DFT results

With SevenNet-0 (machine-learned potential), we obtain for cubic InAlO3 (Pm-3m) (under 6 GPa) a cell volume per atom of 10 Å^3/atom.
Calculations on rhombohedral IrCo3GeSi3 (R3) with DFT-PBEsol (remark: without LO-TO splitting) yield a highest phonon wavenumber at q = 0 (without LO–TO splitting) of 409 cm⁻¹.
Calculations on monoclinic PdRu3GeSi3 (Pm) with SevenNet-l3i5 (machine-learned potential) (remark: without LO-TO splitting) yield a highest phonon wavenumber at q = 0 (without LO–TO splitting) of 396 cm⁻¹.
Calculations on fcc Ir (Fm-3m) with GFN1-xTB (tight binding) yield a Voigt–Reuss–Hill shear modulus of 107.4 GPa, a modulus of elasticity (Hill average) of 275.8 GPa, a stiffness matrix element C11 of 349.4 GPa, a stiffness matrix element C12 of 144.0 GPa, a stiffness matrix element C44 of 110.7 GPa and a Poisson's ratio (Hill) of 0.284. Measurements on it find a shear modulus of 210 GPa (fcc), a Young's modulus of 517 GPa (fcc, 293 K, static), a C11 of 580 GPa (single crystal, 300 K), a C12 of 242 GPa (single crystal, 300 K), a C44 of 256 GPa (single crystal, 300 K) and a Poisson's ratio of 0.26 (fcc, 298 K, annealed).
With PBE+U, we obtain for Dy5Eu3CoGa3 (P63mc) (remark: 4f levels left out) a calculated band gap on the k-point mesh, which may exceed the true gap (0 if below 0.1 eV) of 0.00 eV.
With PET-OMat-S (machine-learned potential), we obtain for tetragonal Cd3SnS2Te2 (P4/mmm) a bulk modulus B0 of 50 GPa.
Calculations on monoclinic In2Ga3AlN6 (Cm) (+3% (001) biaxial strain) with GFN1-xTB (tight binding) yield a cell volume per atom of 15 Å^3/atom.
Calculations on Fe3Ge2 (P-6m2) with PET-OMat-S (machine-learned potential) yield a stiffness matrix element C44 of 52.51 GPa, a Poisson's ratio (Hill) of 0.297, a longitudinal acoustic velocity (polycrystalline average) of 5.329 km s⁻¹, a transverse wave speed cT in a polycrystalline solid of 2.864 km s⁻¹ and a θD from the mean sound velocity of 398.0 K.